Calculated properties

Crystal	Space group	System	Theory	Remark	Result	measured
Na₆SrBr₈	Fm3̄m	-	r²SCAN+rVV10	-	bulk modulus B0 20 GPa	-
Li2CdSnS4	C2/m	-	r²SCAN+rVV10	-	ρ 3.36 g/cm3; energy above the convex hull of competing phases 40 meV atom⁻¹; cohesive energy 3.51 eV per atom	-
Zr₅Te₄	I4/m	-	r2SCAN	-	E_surf for the lowest-energy termination of the most easily formed face 0.49 J/m^2; WF of the most easily formed facet in its most stable termination 3.57 eV	-
Bi2ThO4Te	P4/mmm	-	r²SCAN+rVV10	-	ρ 9.65 g/cm3; energy above the convex hull of competing phases 28 meV atom⁻¹; cohesive energy 5.33 eV per atom	-
neodymium iodate	P2₁/c	-	r2SCAN	-	V/N 15.5 Å³ per atom	-
SnGe9	I-4m2	(112) surface	r²SCAN+rVV10	-	surface energy γ 1.16 J/m^2	-
KBiO2	C2/c	-	BEEF-vdW	-	formation energy from the elements -1.42 eV per atom	-
Li₁₄UZr₆N₁₄	P3̄	-	r2SCAN	-	V/N 10.3 Å³ per atom	-
perovskite cesium cadmium fluoride	-	-	r²SCAN+rVV10	-	formation energy from the elements -2.78 eV per atom	-
(112) PrNiRhAs₂ surface	P4/nmm	-	RPBE	on (112), nearest to Ni and Rh	dissociative adsorption barrier of gas-phase CO₂ (RPBE) 0.63 eV; activation barrier Ea for CO₂(ads) dissociation calculated with the RPBE functional 1.19 eV; ETS for CO₂ dissociation in RPBE 0.63 eV; DFT-RPBE energy of side-by-side CO₂ dissociation products 0.05 eV	-
ZrGeO4	I41/a	-	HSE06	-	V/N 10.4 Å³ per atom	volume 10.41 Å³/atom (diffraction)
Zr4Ti7SbO24	P1	-	r2SCAN	-	shear modulus 72 GPa; Young's modulus E 189 GPa	-
Sc₂WC₂	C2/c	interstitial helium atom (Heᵢ)	r2SCAN	-	change in total magnetic moment of the cell on adding one He atom 0.00 μ_B	-
barium diselenide	C2/c	-	r²SCAN+rVV10	-	area-weighted mean surface energy from the Wulff construction 0.42 J/m^2; Wulff area fraction of the main facet family 55 %; flatness of the Wulff polyhedron 1.24; degree of elongation of the equilibrium particle shape 1.04; particle sphericity from the Wulff construction 0.84; nanoparticle formation energy (size 5 nm) -1.508 eV per atom	-
Cr₄BeB₄	C2/m	-	r2SCAN	-	V/N 8.2 Å³ per atom	-
CdSnF₆	Pn3̄	-	r²SCAN+rVV10	-	net spin moment 0.00 μ_B/atom	-
(010) Li₃AlAs₂ surface	Cmce	-	r2SCAN	-	surface energy γ 0.61 J/m^2	-
Zr₂AgZn	Fm3̄m	-	r2SCAN	-	net spin moment 0.00 μ_B/atom	-
Fe₄SiSb	P4/mmm	-	r2SCAN	-	V/N 19.4 Å³ per atom	-
SnNbS2	P63/mmc	-	r2SCAN	-	V/N 21.1 Å³ per atom	volume 20.78 Å³/atom (diffraction)
(100) Cs₂Cd₆S₇ surface	P4̄2₁m	-	r²SCAN+rVV10	-	IP 5.37 eV	-
ZnGa₂GeP₄	I4̄2m	-	G0W0 with the Wannier-Mott model (from r²SCAN)	estimated for the indirect exciton, with the direct one at 2.24 eV, and with the binding by the Wannier-Mott model	theoretical optical gap E_opt from G_0W_0 plus the Bethe-Salpeter equation 2.15 eV	-
Zn₆(IO₆)₂(O₂)	P1̄	-	r2SCAN	-	V/N 13.4 Å³ per atom	-
Ti₁₆Ru₁₅Cu	Fm3̄m	-	r2SCAN	-	net spin moment 0.00 μ_B/atom	-